crystal	space group	case	method	remark	B0 [GPa]	experiment
Mg2Cd3SSe4	Imm2	-	DFT-PBEsol	-	52	-
GaLaPdSi	No. 63	-	MACE-MPA-0 (machine-learned potential)	-	83	-
Ru3GaC	Pm-3m	on the lattice of Co3GaC	SOGGA	-	724	-
Al6Ge2Mn	No. 189	-	DFT-HSE06	-	100	-
FeO6RuSr	No. 162	-	MACE-MPA-0 (machine-learned potential)	not the ground state	54	-
AlMo5W4	No. 123	same cell size and shape as Ta5W4Al	SevenNet-l3i5 (machine-learned potential)	-	177	-
CuHfSn	No. 189	-	PET-OMat-S (machine-learned potential)	-	110	-
CaLaZn	No. 107	-	vdW-DF-cx	-	36	-
PdSb3Sr	No. 107	-	DFT-PBEsol	-	66	-
CdCrGa2Rh4	No. 123	-	DFT-r2SCAN	-	195	-
Hf2InMo	No. 123	-	DFT-r2SCAN	-	133	-
Ag2BrI	P4/mmm	on the lattice of Na2BrI	PBEsol+D3	-	21	-
CIn2S	No. 122	-	PBEsol+D3	-	85	-
Hf3GeO8	I-42m	on the lattice of Hf3SiO8	DFT-r2SCAN	-	253	-
ZrB	Pnma	on the lattice of TiB	DFT-HSE06	-	383	-
BiLaO2Y	No. 123	-	MACE-MPA-0 (machine-learned potential)	-	68	-
LiRu2Sc4	No. 166	-	DFT-HSE06	-	94	-
Ge6SSe3Te2	No. 156	-	PET-MAD-S 1.6 (machine-learned potential)	-	32	-
Cd2Mn	No. 123	-	DFT-r2SCAN	not the ground state	54	-
AlBa6PSb	No. 174	-	PET-OMat-S (machine-learned potential)	-	22	-
Eu4MgSr	No. 123	-	DFT-PBEsol	-	17	-
Rh5Cu3	Cmmm	on the lattice of Pt5Cu3	MACE-MPA-0 (machine-learned potential)	-	133	-
OSeTi	No. 144	-	PET-MAD-S 1.6 (machine-learned potential)	-	14	-
C6Nb2Ta3W	No. 156	-	PET-OMat-S (machine-learned potential)	-	317	-
Al3CuP2S2	No. 115	same cell size and shape as CuAl3P2Se2	MACE-MPA-0 (machine-learned potential)	-	57	-
cobalt monosilicide (CoSi)	No. 198	same cell size and shape as VSi	PET-OMAD-S (machine-learned potential)	-	42	unstrained CoSi (P213): bulk modulus = 207 GPa
Ru6HfGe4	P-6m2	-	PET-OMat-S (machine-learned potential)	-	205	-
HfPt2Y	No. 123	-	SOGGA	-	146	-
La4GeAsTe2	P2/m	-	PET-MAD-S 1.6 (machine-learned potential)	-	52	-
Cr3Zn	Cmmm	-	SevenNet-0 (machine-learned potential)	-	192	-
Mo5Ti2	No. 139	-	DFT-PBEsol	-	221	-
C8H6Se2	P21/c	-	HSE06+D3(BJ)	-	11	-